| compound | space group | functional | result | experimental value |
|---|---|---|---|---|
| BiTaO₄ (bismuth tantalate) | Pnna | HSE06+D3 | calculated least direct gap 4.59 eV; density 9.33 g/cm³; energy above competing phases -33 meV/atom | BiTaO4 (phase not stated): density 9.149 g/cm³ (from XRD lattice parameters); BiTaO4 (P-1): band gap 3.06 eV (powder, UV-vis diffuse reflectance) |
| InSbF6 | R-3 | HSE06 hybrid DFT | calculated least direct gap 4.20 eV | - |
| Ca₄PdO₆ | R3̄c | HSE06 hybrid DFT | calculated least direct gap 3.59 eV; calculated band gap with spin-orbit coupling 3.59 eV | - |
| NaInSn2 | P212121 | HSE06 hybrid DFT | calculated least direct gap 0.76 eV | - |